compound	symmetry	functional	result	lab value
Hf2VAl	P4/mmm	r²SCAN	volume 19 Å³/atom	-
γ-indium monoselenide	R3m	r²SCAN+rVV10	electron density of states mass 0.12 m_e; effective density of conduction states at 300 K 1.1e+18 per cm³; distance to the next conduction band 1.64 eV; hole mass 0.30 m_e; hole density of states mass 0.67 m_e; effective density of valence states at 300 K 1.4e+19 per cm³	hole mass 0.17 m_e (gamma-rhombohedral, along c, quoted measured value from earlier work)